First-principles data

Formula; Symmetry; System; Theory; Remark; Result; measured
Hf2Ta3C5; R-3m; -2% biaxial strain in the (0001) plane; LDA; -; theoretical band gap 0.0 eV; -
ordered W₀.₂₅Mo₀.₇₅Te₂; Pm; -; r2SCAN; -; density of states N(E) averaged over approximately EF ± 0.4 eV 0.310 states/eV per atom; -
Ce₂HfO₆; P3̄m1; -; r²SCAN+rVV10; doubtful: it includes the strain energy of another functional's geometry; heat of formation -3.8 eV/atom; -
InScO₃; R3c; -; PBE; doubtful: it includes the strain energy of another functional's geometry; heat of formation -2.5 eV/atom; -
CaRu₂PAs; I4mm; -; PBEsol; -; V/N 17 Å³/atom; -
yttrium manganite; R3; -; PBE; not the ground state; maximum local spin moment 4.106 μ_B; YMnO3 (hexagonal ferroelectric, P63cm): ordered moment = 3.09 μB (for Mn, 1.5 K, neutron powder diffraction)
CsAu₃PCl; P3m1; -; r²SCAN+D3(BJ); doubtful: it relaxed to a cell whose proportions differ from the given one's by over 8%; hole effective mass (harmonic mean over directions) 0.327 m₀; -
Sb₂GaP₂As; Cm; -; PET-OMat-S (machine-learned potential); -; heat of formation 0.1 eV/atom; -
Ag₂MnVF₇; Imma; -; PBE+U; -; maximum local spin moment 4.670 μ_B; -
LiRhGa2; Fm-3m; -; r2SCAN; -; heat of formation -0.6 eV/atom; -
RuPtNi₂Al₈; C2; +1.12% shear, axes [010] and [100]; PBE; -; "density of states N(E) averaged over approximately EF ± 0.4 eV 0.453 states/eV per atom; energy difference ΔE with respect to the unstrained lattice 0.308 meV/atom; shear stress τ 0.583 GPa"; -
KLiO; P6₃/mmc; -; PBE; -; heat of formation -1.4 eV/atom; -
fcc cobalt; -; -; MACE-MPA-0 (machine-learned potential); -; V/N 11 Å³/atom; volume = 11.13 Å³/atom (291 K, diffraction)
Cu₃Mn; Pmmm; -; PBEsol; not the ground state; magnetic moment 0.9 μB per atom; -
HfNbTi₂O₈; Cmm2; -; MACE-MPA-0 (machine-learned potential); -; "G_Hill 79.70 GPa; Young's modulus E in the Hill approximation 207.1 GPa; Poisson's ratio (Voigt–Reuss–Hill average) 0.299; longitudinal sound velocity vl (polycrystalline) 6.899 km/s; transverse sound velocity vt of the polycrystalline aggregate 3.694 km/s; θD^el 540.6 K"; -
ordered Hf₀.₅Ti₀.₅N; P4/mmm; (001) biaxial strain, ε∥ = +3%, ε⊥ = 0; LAK; -; "density of states N(E) averaged over approximately EF ± 0.2 eV 0.454 states/eV per atom; mean Fermi speed 6.818 10⁵ m/s; energy difference ΔE with respect to the unstrained lattice 37.36 meV/atom; mean in-plane stress (negative in compression) 17.08 GPa"; -
chromium(III) oxychloride; -; nanosheet; PBE; -; IP 5.6 eV; -
W₂PtNi; Pmmm; -; PET-OMat-S (machine-learned potential); -; lowest optical phonon frequency at Γ (imaginary shown as negative) 76.13 1/cm; -
SrNb₂C₂; P2/m; biaxial ε∥ = +2%, (010) plane; PBEsol; -; "density of states N(E) averaged over approximately EF ± 0.2 eV 0.675 states/eV per atom; energy difference ΔE with respect to the unstrained lattice 10.38 meV/atom; mean in-plane stress (negative in compression) 4.755 GPa"; -
ordered W₀.₅Mo₀.₅O₂; P6̄m2; biaxial ε∥ = -1%, (0001) plane; PBE+D3(BJ); -; "cell parameter a 2.795 angstrom; cell parameter along the c axis 10.03 angstrom; calculated density 8.411 g/cc; avg. NN distance rNN 2.035 angstrom; shortest center-to-vertex distance in the Mo coordination polyhedron 2.029 angstrom; d_max from Mo to its first coordination shell 2.029 angstrom"; -
GaNbSe₄; P2/m; (100) biaxial strain, ε∥ = +1.6%, ε⊥ = 0; PBE+D3(BJ); -; "density of states N(E) averaged over approximately EF ± 0.2 eV 0.360 states/eV per atom; energy difference ΔE with respect to the unstrained lattice 3.896 meV/atom; mean in-plane stress (negative in compression) 1.839 GPa"; -
ordered In₀.₂₅Ga₀.₂₅Al₀.₅N; P3m1; +1% [11̄00] uniaxial strain; PBEsol; -; "cell parameter a 3.245 angstrom; cell parameter along the c axis 10.55 angstrom; calculated density 5.119 g/cc; avg. NN distance rNN 1.930 angstrom; shortest center-to-vertex distance in the N coordination polyhedron 1.871 angstrom; d_max from N to its first coordination shell 2.183 angstrom"; -
ordered InP₀.₂₅As₀.₂₅Sb₀.₅; P3m1; -; PET-MAD-S 1.6 (machine-learned potential); -; "C44 20.34 GPa; Poisson's ratio (Voigt–Reuss–Hill average) 0.296; hardness (Vickers, empirical estimate) 3.599 GPa; longitudinal sound velocity vl (polycrystalline) 3.889 km/s; transverse sound velocity vt of the polycrystalline aggregate 2.093 km/s; θD^el 221.8 K"; -
ordered NiGe₀.₅Si₀.₅; Pmc2₁; biaxial ε∥ = -1.5%, (001) plane; PBEsol; -; "d_max from Ni to its first coordination shell 2.741 angstrom; out-of-plane strain ε⊥ for the (001) orientation 1.838 %"; -
Pd4GeSi3; Pm; -; WC; -; density of states N(E) averaged over approximately EF ± 0.2 eV 0.237 states/eV per atom; -
cubic silver oxide; Pn3̄m; biaxial ε∥ = -1.5%, (001) plane; BLYP; -; V/N 20 Å³/atom; unstrained Ag2O (Pn-3m): volume = 17.50 Å³/atom (diffraction)
ordered Ge₀.₂₅Si₀.₇₅; Pmm2; -; PBEsol; -; theoretical minimum vertical band gap 0.500 eV; -
Sr2CuO3; Immm; -; PBE; -; "cell parameter a 3.552 angstrom; unit-cell edge length b 3.978 angstrom; cell parameter along the c axis 12.70 angstrom; calculated density 5.308 g/cc; avg. NN distance rNN 2.154 angstrom; shortest center-to-vertex distance in the Cu coordination polyhedron 1.965 angstrom"; a = 12.709, b = 3.914, c = 3.499 Å (orthorhombic, linear Cu-O chains, powder X-ray diffraction, on the paper's own axes)
tungsten disilicide; P6/mmm; -; TPSS; -; theoretical band gap 0.0 eV; WSi2 (hexagonal, P6222): band gap = 0.4 eV (film, thermal gap from intrinsic region above 800 K, metastable phase, sheet resistivity vs temperature)
SnMoS4; P2/m; -; rev-vdW-DF2; -; average S-site bond length (3 nearest neighbors) 2.530 angstrom; -
hafnium silicate; Cmmm; (001) biaxial strain, ε∥ = +2.4%, ε⊥ = 0; HSE06; -; theoretical band gap 3.3 eV; unstrained HfSiO4 (amorphous): band gap = 6.0 eV
ZnNi₃O₄; R3̄m; biaxial ε∥ = -1%, (0001) plane; PBEsol; -; "maximum local spin moment 1.270 μ_B; energy difference ΔE with respect to the unstrained lattice 1.570 meV/atom; mean in-plane stress (negative in compression) -2.629 GPa"; -